DFT results

* Ho1 O4 P1 [#141]: DFT (r2SCAN) (remark: without LO-TO splitting) highest phonon wavenumber at q = 0 (without LO–TO splitting) 1062 cm^-1; vs lab value: highest zone-centre phonon = 1057 cm⁻¹ (Raman)
* Ag1 Sb1 Se3 Sr1 [#11]: r2SCAN+rVV10 (remark: without LO-TO splitting) highest phonon wavenumber at q = 0 (without LO–TO splitting) 176 cm^-1